{"formula": "TiScSnLaO6", "sg": "F-43m", "case": "in the LaSnAlTiO6 lattice", "xc": "DFT (r2SCAN)", "electron effective mass [m₀]": 0.79}
{"formula": "InB2N3", "sg": "Fmm2", "xc": "DFT (LDA)", "cell volume per atom [A^3/atom]": 11.6}
{"formula": "WMoSe4", "sg": "Pmma", "case": "+2% biaxial strain in the (100) plane", "xc": "PBE+D3(BJ)", "strain energy [meV per atom]": 10.32, "mean in-plane normal stress in the tension-positive convention [GPa]": 4.220}
{"formula": "PbFe2SnO6", "sg": "R3", "case": "-0.8% uniaxial strain along [0001]", "xc": "DFT (PBEsol)", "lattice parameter along the a axis [Å]": 5.396, "c lattice constant [Å]": 13.99, "density ρ [g cm⁻³]": 7.537, "average nearest-neighbor distance [Å]": 2.005, "shortest Pb nearest-neighbour distance [Å]": 2.417, "maximum distance from Pb to its first-shell neighbors [Å]": 2.584}
{"formula": "Ta", "sg": "Im-3m", "xc": "revPBE", "N(E) within ~0.2 eV of EF [states/eV per atom]": 1.349, "average Fermi velocity [10⁵ m/s]": 5.867}
{"formula": "Ta2NbWC4 (tantalum niobium tungsten carbide)", "sg": "R3m", "xc": "PET-MAD-S 1.6 (machine-learned potential)", "elastic constant C44 [GPa]": 204.7, "VRH Poisson's ratio": 0.281, "polycrystalline longitudinal sound velocity [km s⁻¹]": 6.023, "S-wave velocity of the polycrystalline material [km s⁻¹]": 3.325, "ΘD (elastic) [K]": 496.7}
{"formula": "wilkmanite (Ni3Se4)", "case": "+3% (010) biaxial strain", "xc": "BLYP", "computed E_gap [eV]": 0.00, "observed": "unstrained Ni3Se4 (C2/m): band gap = 0 eV (metallic, no gap)"}
{"formula": "La5YO9", "sg": "P3m1", "xc": "MACE-MPA-0+D3(BJ) (machine-learned potential)", "cell volume per atom [A^3/atom]": 15.7}
{"formula": "NbSi2C3", "sg": "P3m1", "case": "-3.6% (11-20) biaxial strain", "xc": "DFT (LDA)", "N(E) within ~0.4 eV of EF [states/eV per atom]": 0.280, "strain energy [meV per atom]": 42.86, "mean in-plane normal stress in the tension-positive convention [GPa]": -16.61}
{"formula": "intermetallic CdAl", "sg": "Fd-3m", "xc": "DFT (PBEsol)", "average Fermi velocity [10⁵ m/s]": 12.64}
{"formula": "Mg6ZnO7 (magnesium zinc oxide)", "sg": "R-3m", "xc": "SevenNet-0 (machine-learned potential)", "cell volume per atom [A^3/atom]": 9.7}
{"formula": "NiO", "sg": "P42/mnm", "xc": "WC", "N(E) within ~0.2 eV of EF [states/eV per atom]": 1.106}
{"formula": "RuIrNiSi6 (ruthenium iridium nickel silicide)", "sg": "I4mm", "case": "at a pressure of 4.5 GPa", "xc": "DFT (PBEsol)", "N(E) within ~0.2 eV of EF [states/eV per atom]": 0.407}
{"formula": "GaN (gallium nitride)", "sg": "P-6m2", "xc": "HSEsol", "computed E_gap [eV]": 0.00, "observed": "GaN (hexagonal, P63mc): band gap = 3.5 eV (0 K)"}
{"formula": "FeNbS4", "sg": "P-6m2", "case": "+3% biaxial strain in the (0001) plane", "xc": "vdW-DF2", "net spin moment [μ_B/atom]": 0.30}
{"formula": "intermetallic PtCuGa2", "sg": "P4/mmm", "xc": "PET-OMat-S (machine-learned potential)", "cell volume per atom [A^3/atom]": 14.8}
{"formula": "ScInO3 (scandium indium oxide)", "sg": "R-3", "case": "(0001)-plane biaxial strain: +1%, cell clamped out of plane", "xc": "hybrid DFT (HSE06)", "computed E_gap [eV]": 4.39}
{"formula": "MnCdSeTe", "sg": "R3m", "case": "+1% [0001] uniaxial strain", "xc": "DFT (PBEsol)", "remark": "not the ground state", "cell volume per atom [A^3/atom]": 29.1}
{"formula": "intermetallic Fe6CoPt", "sg": "P4/mmm", "case": "(001)-plane biaxial strain: +3%, cell clamped out of plane", "xc": "DFT (PBEsol)", "computed E_gap [eV]": 0.00}
{"formula": "Sr2PbSnO6", "sg": "P4/mmm", "xc": "MACE-MPA-0 (machine-learned potential)", "remark": "without LO-TO splitting", "highest Γ-point phonon frequency [cm^-1]": 678}
{"formula": "TaTe2", "sg": "R-3m", "case": "+3% uniaxial strain along [11-20]", "xc": "DFT (LDA)", "computed E_gap [eV]": 0.00, "observed": "unstrained TaTe2 (C2/m): band gap = 0 eV (metallic, no gap)"}
{"formula": "InAlN2", "sg": "R3m", "case": "at 6 GPa", "xc": "PBE0@PBE", "computed E_gap [eV]": 2.65, "observed": "Al0.5In0.5N (alloy, wurtzite, P63mc): optical gap = 2.56 eV (film, sputtered on sapphire, degenerate n-type 10^20-10^21 cm-3, Burstein-Moss shifted)"}
{"formula": "ZnSn5Se6", "sg": "Cmm2", "xc": "hybrid DFT (HSE06)", "computed E_gap [eV]": 0.00}
{"formula": "GeSn2N4", "sg": "P21/m", "xc": "PET-MAD-S 1.6 (machine-learned potential)", "Hill shear modulus [GPa]": 42.51, "modulus of elasticity (Hill average) [GPa]": 115.6, "VRH Poisson's ratio": 0.360, "empirically predicted hardness HV [GPa]": 6.419, "polycrystalline longitudinal sound velocity [km s⁻¹]": 5.848, "S-wave velocity of the polycrystalline material [km s⁻¹]": 2.733}